First-principles data

## SrMoO₄ (strontium molybdate) (P2₁/m)
PBE0 results
volume per atom: 16 Å³/atom
expt.: SrMoO4 (I41/a): volume = 14.59 Å³/atom (diffraction)

## Pd₄S₃O (I4̄2m)
PBEsol results
B0: 124 GPa

## ZnInAsS (R3m)
TASK results
hole effective mass (harmonic mean over directions): 0.218 m0

## BiAlZn₂O₆ (R3)
r2SCAN results
density ρ: 7.200 g/cm³
mean nearest-neighbour (NN) spacing: 1.955 angstrom
lattice parameter along the a axis: 5.188 angstrom
c lattice constant: 13.74 angstrom
Zn-site bond length averaged over the 6 nearest neighbours: 2.148 angstrom

## BiAuOTe (P4/nmm)
HISS+SOC results
volume per atom: 21 Å³/atom

## InAuCo (Imma)
PBEsol results
volume per atom: 18 Å³/atom

## HT-TiPtGe (Pnma)
PBEsol results
ΔHf: -0.9 eV per atom

## Al₂In₃P₅ (I4̄m2), -1% biaxial strain in the (001) plane
r2SCAN results
ε⊥ (normal to the (001) plane): 1.052 %

## TaNb2Mo5 (I4/mmm), -1.5% biaxial strain in the (001) plane
rev-vdW-DF2 results
volume per atom: 16 Å³/atom

## Sr2AuBi (Fm-3m), on the lattice of Sr2AuSb
PBE0 results
theoretical energy gap: 1.1 eV

## Co3Ga (I4/mmm)
SOGGA results
DOS within ~0.4 eV of EF: 1.203 states/eV per atom
DOS spin polarization near EF: -64.06 %
maximum site-projected spin moment: 1.667 μ_B

## Al₆Si₅ (R3̄c)
PET-MAD-S 1.6 (machine-learned potential) results
remark: without LO-TO splitting
highest phonon wavenumber at q = 0 (without LO–TO splitting): 431 cm⁻¹

## Rh₂OsTa (P4/mmm)
HSE06 results
theoretical energy gap: 0.0 eV

## InCuNiHf (F4̄3m), -3% biaxial strain in the (001) plane, other dimensions held
r2SCAN results
lowest zone-center optical phonon frequency (negative if imaginary): 151.0 cm⁻¹

## MgCdS2 (I-42d)
r2SCAN results
theoretical energy gap: 2.7 eV

## Hg₃AuPt₂ (P4/mmm), at 3 GPa
HISS results
DOS within ~0.2 eV of EF: 0.221 states/eV per atom

## Al₂Au₂S₃Se (C2)
r2SCAN results
volume per atom: 22 Å³/atom

## CrLi₂OF₅ (Cm)
PET-OMat-S (machine-learned potential) results
volume per atom: 12 Å³/atom

## MgZn3Zr4Rh4 (I4mm), -1.6% uniaxial strain along [001]
MS0 results
DOS within ~0.4 eV of EF: 0.628 states/eV per atom

## PdRb₂F₃I (Amm2)
optB88-vdW results
conduction-band effective mass: 0.98 m0

## Ag2ZnSiSSe3 (Cm)
r2SCAN results
lowest zone-center optical phonon frequency (negative if imaginary): 40.83 cm⁻¹

## V₂CN (Amm2)
vdW-DF-cx results
ΔHf: -0.6 eV per atom

## FeSr₂O₃ (Immm)
r²SCAN+SOC results
DOS within ~0.2 eV of EF: 0.158 states/eV per atom
maximum site-projected spin moment: 2.879 μ_B
maximum on-site orbital magnetic moment (absolute value): 0.037 μ_B
expt.: FeSr2O3 (phase not stated): ordered moment = 3.1 μB (for Fe)

## Al₂Ga₂TeS₃Se₂ (P1)
revTPSS results
theoretical energy gap: 2.0 eV

## CuSrBaAs₂ (Cmc2₁), +4.5% shear strain between [001] and [010]
r2SCAN results
remark: doubtful: it relaxed to a cell whose proportions differ from the given one's by over 8%
DOS within ~0.2 eV of EF: 0.591 states/eV per atom
energy relative to the unstrained structure: 3.423 meV/atom
shear stress τ: 0.828 GPa

## Sn₂TeSe₄S₂ (C2)
rVV10 results
remark: without LO-TO splitting
highest phonon wavenumber at q = 0 (without LO–TO splitting): 263 cm⁻¹

## Bi₃Al₂Ga₃Sb₂ (C2), +2.4% biaxial strain in the (001) plane
BEEF-vdW results
remark: without LO-TO splitting
highest phonon wavenumber at q = 0 (without LO–TO splitting): 268 cm⁻¹

## BiIn₂Au₂Sb (R3m)
AM05 results
DOS within ~0.2 eV of EF: 0.386 states/eV per atom

## B₂NP (P3m1), +3% biaxial strain in the (11-20) plane
PBEsol on HSE06 bands + spin-orbit coupling results
remark: doubtful
300 K electron mobility, perpendicular to the plane of strain: 101.2 cm²/(V s)

## TaW₃Si₈ (P4/mmm)
HSE06 results
theoretical energy gap: 0.0 eV

## NiSiO₃ (nickel metasilicate) (R3̄), -2.25% uniaxial strain along [0001]
rigid-ion Morse (force field) results
energy relative to the unstrained structure: 5.159 meV/atom
σ_uniaxial (tensile > 0): -8.073 GPa

## Mn₂SrSb₂ (P3̄m1), -1% biaxial strain in the (0001) plane
SevenNet-l3i5 (machine-learned potential) results
remark: not the ground state
energy relative to the unstrained structure: 0.928 meV/atom
average in-plane stress (σxx + σyy)/2 (tensile > 0): -0.517 GPa